compound & symmetry & case & method & remark & result & experiment \\
\hline
monoclinic Cu$_4$Ge$_2$SSe$_4$Te & Cm, no. 8 & (010) in-plane biaxial strain of -3%, no out-of-plane cell relaxation & HSE12 & - & calculated lowest direct bandgap 1.416 eV & - \\
trigonal intermetallic ZnBi$_2$ & P-3m1, no. 164 & +5.4% [1-100]/[0001] shear strain & PET-OMat-S (machine-learned potential) & doubtful: it relaxed to a cell whose proportions differ from the given one's by over 8% & E(ε) − E(0) 1.143 meV atom⁻¹; shear component of the stress tensor 0.610 GPa & - \\
orthorhombic intermetallic Hf$_4$TiV & Amm2, no. 38 & - & r2SCAN & - & heat of formation 0.08 eV per atom & - \\
monoclinic Al$_2$GaIn$_3$N$_5$P & Cm, no. 8 & - & PET-MAD-S 1.6 (machine-learned potential) & - & cell volume per atom 14.2 Å³/atom & - \\
orthorhombic intermetallic La$_2$LiAuIn$_4$ & Amm2, no. 38 & - & r2SCAN & - & cell volume per atom 25.0 Å³/atom & - \\
monoclinic intermetallic TiTa$_2$Nb$_4$ & C2/m, no. 12 & with the lattice vectors of TiTa$_2$W$_4$ & r2SCAN & - & mean nearest-neighbour (NN) spacing 2.752 Å; average distance from the Nb site to its 14 nearest neighbors 2.964 Å & - \\
coesite (silica) & - & uniaxially strained by -0.8% along [001] & PBEsol & - & directionally averaged hole effective mass (harmonic mean) 3.430 m_e; E(ε) − E(0) 0.352 meV atom⁻¹; axial stress under uniaxial loading (tensile positive) -0.916 GPa & - \\
monoclinic ordered Rb0.5Li1.5S & #12 & under biaxial strain of +0.75% in the (100) plane & LDA & - & E(ε) − E(0) 0.441 meV atom⁻¹; average in-plane stress (σ$_{xx}$ + σ$_{yy}$)/2 (tensile > 0) 0.404 GPa & - \\
rhombohedral HfTa$_2$CrC$_3$ (hafnium tantalum chromium carbide) & R3m, no. 160 & - & PET-OMat-S (machine-learned potential) & - & Voigt–Reuss–Hill shear modulus 113.8 GPa; Young's modulus E in the Hill approximation 287.9 GPa; C11 404.9 GPa; C12 107.4 GPa; C13 118.5 GPa; C33 341.4 GPa & - \\
rhombohedral intermetallic Cd$_2$AuZn$_3$ & R-3m, no. 166 & (0001) biaxial strain, ε = +1% & r2SCAN & - & lattice parameter along the a axis 5.368 Å; unit-cell edge length c 12.51 Å; density ρ 9.863 g cm⁻³; mean nearest-neighbour (NN) spacing 2.744 Å; min. Cd–1NN distance 3.038 Å; maximum first-shell bond length around cadmium 3.275 Å & - \\
double perovskite CoLa$_2$O$_6$Pt & - & ferromagnetic configuration & r2SCAN & - & net magnetization 0.30 μB/atom & - \\
cubic HfN$_8$Si$_5$ & F-43m, no. 216 & - & LDA & - & directionally averaged hole effective mass (harmonic mean) 1.272 m_e & - \\
orthorhombic platinum digermanide & Pnnm, no. 58 & - & HSE06 & - & bulk modulus K 134 GPa & - \\
tetragonal CaGeN$_4$SiZn & I-4, no. 82 & (001) biaxial strain, ε = +1% & HSE06 & - & cell volume per atom 11.9 Å³/atom & - \\
tetragonal BrC$_2$CsN$_2$Pd & I4/mmm, no. 139 & at 4 GPa & PBEsol & - & cell volume per atom 21.4 Å³/atom & - \\
double perovskite tricalcium tungstate & - & - & r2SCAN & - & lattice parameter along the a axis 5.545 Å; b-axis lattice constant 5.834 Å; unit-cell edge length c 9.719 Å; density ρ 5.127 g cm⁻³; mean nearest-neighbour (NN) spacing 2.045 Å; β angle of the conventional unit cell 124.5 degrees & a = 5.54, b = 5.79 Å (powder XRD, on the paper's own axes) \\
tetragonal intermetallic Ba$_2$Mg$_4$GaSn$_3$ & P-4m2, no. 115 & uniaxially strained by +1% along [001] & r2SCAN & - & D(E) averaged from about 0.2 eV below to about 0.2 eV above E$_F$ 0.348 states/eV per atom; E(ε) − E(0) 0.324 meV atom⁻¹; axial stress under uniaxial loading (tensile positive) 0.570 GPa & - \\
trigonal GeP$_4$S$_7$ & P-3m1, no. 164 & - & vdW-DF3-opt1 & - & heat of formation -0.14 eV per atom & - \\
B2 CoGa & Pm-3m & at 15 GPa & LDA & - & D(E) averaged from about 0.2 eV below to about 0.2 eV above E$_F$ 0.645 states/eV per atom; average band velocity magnitude at E$_F$ 2.849 10⁵ m/s & - \\
Pd4CoNi4 & I4/mmm & - & PBEsol & - & cell volume per atom 12.4 Å³/atom & - \\
Ba2GeS3 & C2/c & - & SOGGA & doubtful & directionally averaged hole effective mass (harmonic mean) 1.574 m_e & - \\
orthorhombic MgLa$_2$O$_4$ (magnesium lanthanum oxide) & Cmce, no. 64 & - & HSEsol & - & calculated lowest direct bandgap 4.776 eV & - \\
tetragonal intermetallic Hf$_4$CrFe$_3$ & P4/mmm, no. 123 & - & PBEsol & - & net magnetization 0.18 μB/atom & - \\
orthorhombic AgZn$_2$GaS$_4$ (silver zinc gallium sulfide) & Ama2, no. 40 & - & mBJ & - & effective mass of electrons 0.27 m_e & - \\